{"formula": "Mn₂P₂O₇", "sg": "P2₁/c, #14", "case": "+1.6% biaxial strain parallel to (001)", "xc": "HSE06", "remark": "not the ground state", "maximum local spin moment [μB]": 4.608}
{"formula": "MnB₂", "sg": "P6/mmm, #191", "xc": "r2SCAN", "remark": "not the ground state; doubtful; without LO-TO splitting", "highest Γ-point phonon frequency [cm⁻¹]": 610}
{"formula": "Y₃Ni₁₃B₂", "sg": "P6/mmm, #191", "case": "under 4.5 GPa", "xc": "r2SCAN", "N(E) within ~0.4 eV of EF [states/eV per atom]": 0.651, "spin polarisation near the Fermi level [%]": -25.87, "maximum local spin moment [μB]": 0.373}
{"formula": "PdCoNi₆", "sg": "R-3m, #166", "xc": "PBEsol", "N(E) within ~0.2 eV of EF [states/eV per atom]": 1.541, "spin polarisation near the Fermi level [%]": -70.55, "maximum local spin moment [μB]": 1.885}
{"formula": "HfO2", "sg": "P42/nmc", "xc": "PBEsol", "calculated energy gap [eV]": 4.6, "measured": "HfO2 (phase not stated): band gap = 5.8 eV"}
{"formula": "Ti₄FeS₈", "sg": "C2/m, #12", "case": "under 10 GPa", "xc": "GFN1-xTB (tight binding)", "remark": "doubtful: it relaxed to a cell whose proportions differ from the given one's by over 8%", "volume [Å³ per atom]": 15, "measured": "Ti4FeS8 (C2/m) at ambient pressure: volume = 17.82 Å³/atom (diffraction)"}
{"formula": "AlF₃", "sg": "Pm-3m, #221", "xc": "PBE", "remark": "without LO-TO splitting", "highest Γ-point phonon frequency [cm⁻¹]": 629}
{"formula": "Pb₂HfTiO₆", "sg": "Fm-3m, #225", "case": "under uniaxial strain of -2.4% in the [110] direction", "xc": "mBJ", "electron effective mass [m₀]": 1.09}
{"formula": "ordered Ge₀.₅Si₀.₅O₂", "sg": "Cmmm, #65", "case": "constrained to the SnSiO₄ lattice", "xc": "PBE", "electron effective mass [m₀]": 0.19}
{"formula": "W4Ti", "sg": "R-3m", "xc": "EAM (force field)", "lowest zone-center optical phonon frequency (negative if imaginary) [cm⁻¹]": 136.6}
{"formula": "BaSnNb₂O₆", "sg": "P4/mmm, #123", "xc": "PBEsol", "N(E) within ~0.2 eV of EF [states/eV per atom]": 0.305}
{"formula": "wurtzite CdSe", "sg": "P6₃mc, #186", "xc": "PBEsol", "bulk modulus [GPa]": 55, "measured": "bulk modulus = 55 GPa"}
{"formula": "kappa-Co3AlC", "sg": "Pm-3m", "xc": "SevenNet-0 (machine-learned potential)", "volume [Å³ per atom]": 10}
{"formula": "Pd", "sg": "Fm-3m", "xc": "MS2", "elastic constant C44 [GPa]": 64.85, "measured": "C44 = 71.7 GPa (at room temperature, on a single crystal)"}
{"formula": "SnMoS₄", "sg": "P-6m2, #187", "case": "+1.5% biaxial strain parallel to (0001)", "xc": "PET-MAD-S 1.6+D3(BJ) (machine-learned potential)", "lowest zone-center optical phonon frequency (negative if imaginary) [cm⁻¹]": -37.43}
{"formula": "PtNiSi₂", "sg": "Pmn2₁, #31", "xc": "PBE", "lattice constant a [Å]": 3.521, "cell parameter along the b axis [Å]": 5.402, "c-axis lattice parameter [Å]": 5.837, "volumetric mass density [g/cc]": 9.271, "⟨dNN⟩ [Å]": 2.367, "d_min(Pt–first shell) [Å]": 2.362}